Calculated properties

Task: estimate the r2SCAN result for thortveitite-type Mg2As2O7 in C2/m.
Answer: crystallographic density D_x 3.97 g cm⁻³, energy above the lowest-energy combination of other phases -3 meV per atom and cohesive energy E_c 4.69 eV per atom
When it is measured, the density is 3.982 g/cm³ (thortveitite type, directly measured density).

Q: What does a hybrid's calculation of manganese's light (HSE06 ΔSCF on r2SCAN+U's structure, scaled to measurement) give for AgMgF3 in R-3c?
A: The Mn²⁺ photoluminescence (PL) energy is 2.072 eV.

Task: estimate the RPA on RPBE's orbitals, for r2SCAN's lowest face result for AuNiZr in I4mm.
Answer: RPA surface energy 1.80 J/m^2

Task: estimate the the RPA on formation and cohesion (on r2SCAN's orbitals) result for B2 ScPt in Pm-3m.
Answer: ACFDT-RPA formation energy -1.26 eV per atom and E_coh (RPA) 6.02 eV per atom
In the lab, it shows a formation enthalpy of -209.6 kJ/mol.

Q: What does r2SCAN give for ordered Hf0.5Zr0.5Co2B2 in P4/mmm?
A: The net magnetic moment μ is 0.00 Bohr magnetons per atom.

Task: estimate the r2SCAN result for Sn3Zr12NiO32 in I-42m.
Answer: formation energy -3.13 eV per atom

Q: What does r2SCAN give for pyrite-type RuTe2?
A: The r2SCAN high-frequency relative permittivity is 17.77.

Task: estimate the an estimate of Ce³⁺'s light (r2SCAN+U ΔSCF and a learned potential's force constants) result for RbYO2 in R-3m.
Answer: estimated Stokes shift of the Ce³⁺ emission 0.34 eV and estimated FWHM of each of the two Ce³⁺ emission bands at 300 K 253 meV

Task: estimate the HSE06+D3 result for ordered CdSe0.2S0.8 in R3m.
Answer: calculated minimum direct energy gap 1.77 eV, calculated SOC-corrected band gap 1.64 eV, crystallographic density D_x 5.08 g cm⁻³ and energy above the lowest-energy combination of other phases 6 meV per atom

Q: What does r2SCAN+rVV10 give for the (10-10) surface plane of Al2Ni3Ca in P6/mmm (spin polarization neglected)?
A: The surface energy per unit area is 1.96 J/m^2.

Q: What does r2SCAN+U give for MnCeRb2O4 in P2/m?
A: The volume is 16.6 Å³ per atom.

Task: estimate the r2SCAN result for SnCuPr in P6_3mc (remark: 4f moments left out).
Answer: net magnetic moment μ 0.00 Bohr magnetons per atom

Q: What does r2SCAN give for the (001) surface plane of MnSmSi in P4/nmm?
A: The r2SCAN molecular adsorption energy of NH3 is -0.82 eV.

Task: estimate the r2SCAN result for the (105) surface plane of Ga4Zn4La3 in Immm.
Answer: surface energy per unit area 1.12 J/m^2

Task: estimate the r2SCAN result for VNiO4 in C2/m (remark: the magnetic order is undecided).
Answer: largest local moment 0.90 μB, magnetisation μ_0M 0.18 T, modulus of the electron spin polarization P(E_F) 100 % and energy gain of the FM state over the most stable alternative spin configuration 1 meV per magnetic atom

Q: What does HSE06 give for tetragonal TiCaO3?
A: The volume is 11.1 Å³ per atom.
As measured, TiCaO3 (I4/mcm) has a volume of 11.76 Å³/atom (298 K, diffraction).

Q: What does r2SCAN give for defect chalcopyrite Ga2CdTe4?
A: The net magnetic moment μ is 0.00 Bohr magnetons per atom.

Q: What does r2SCAN give for Bi6Ca4O13 in Amm2?
A: The formation energy is -1.99 eV per atom.

Q: What does r2SCAN+rVV10 give for Rb6Si10O23 in Amm2?
A: The volume is 15.4 Å³ per atom.
When it is measured, the volume is 15.73 Å³/atom (diffraction).

Task: estimate the HSE06 result for CaNiF6 in R-3.
Answer: calculated energy band gap 4.38 eV

Task: estimate the r2SCAN result for AgY2S in R-3m.
Answer: incompressibility 75 GPa

Q: What does r2SCAN give for δ-Y2S3 in P21/m?
A: The G-modulus is 34 GPa and the elastic modulus is 87 GPa.

Q: What does r2SCAN+U+rVV10 give for CrO(PO4) in P4/n?
A: The formation energy is -2.07 eV per atom.

Task: estimate the r2SCAN, over all directions result for Rb2AgBiF6 in Fm-3m.
Answer: CBM effective mass 0.76 m_0

Task: estimate the r2SCAN result for BaAu5Ga3 in Cmcm.
Answer: formation energy -0.45 eV per atom

Q: What does r2SCAN, harmonic give for NiCoY in Imma?
A: The lowest optical phonon frequency ω_opt(Γ) in r2SCAN (< 0 if imaginary) is 116 1/cm, the highest Γ-point phonon frequency without LO-TO splitting (r2SCAN) is 248 1/cm, the lowest cell-doubling phonon frequency (r2SCAN, negative if imaginary) is 52 1/cm, the max. imag. phonon freq. (r2SCAN, listed as negative, 0 if none) is 0 1/cm, the r²SCAN maximum phonon frequency ω_max is 248 1/cm and the r2SCAN phonon frequency averaged over all modes is 158 1/cm.

Task: estimate the r2SCAN result for the (101) surface plane of Zn12Er in I4/mmm (remark: on the first side of (101), next to Er and Zn).
Answer: dissociation barrier of adsorbed H2 (r2SCAN) 0.64 eV, activation barrier E_a for dissociative adsorption of H2(g) calculated with the r2SCAN functional 0.376 eV, r²SCAN co-adsorption energy of adjacent H2 fragments -0.22 eV and DFT-r2SCAN transition-state energy for bond cleavage in H2 0.38 eV

Q: What does r2SCAN give for the (10-11) surface plane of CuLa3GeSe7 in P6_3?
A: The surface energy per unit area is 0.63 J/m^2.

Q: What does r2SCAN+rVV10 give for Lu2Ba3O6 in I4/mmm?
A: The formation energy is -3.34 eV per atom.

Q: What does r2SCAN+rVV10 give for the (100) surface of AlZr3N4 in Pm-3m?
A: The surface energy per unit area is 1.55 J/m^2.

Task: estimate the r2SCAN result for BiNiHf in F-43m.
Answer: crystallographic density D_x 12.39 g cm⁻³, energy above the lowest-energy combination of other phases 163 meV per atom, cohesive energy E_c 4.68 eV per atom and D(E_F) 0.56 per eV per atom

Task: estimate the r2SCAN result for Cu2EuO4 in I4_1/a.
Answer: formation energy -1.65 eV per atom